As measured, unstrained CaO (Fm-3m) has a static permittivity of 11.1 (infrared dielectric response). Calculations on CaO (burnt lime) in P6₃/mmc, #194 ((0001) in-plane biaxial strain of +1.5%, no out-of-plane cell relaxation) with DFT-r2SCAN yield a total (electronic + ionic) dielectric constant of 13.8.
In experiments on Al0.8In0.2N (alloy, P63mc), the band gap is 4.24 eV (film, along c, 300 K, spectroscopic ellipsometry). Calculations on InAl₄N₅ in R-3m, #166 (at p = 4 GPa) with DFT-HSE06 yield a theoretical Eg^dir of 4.755 eV.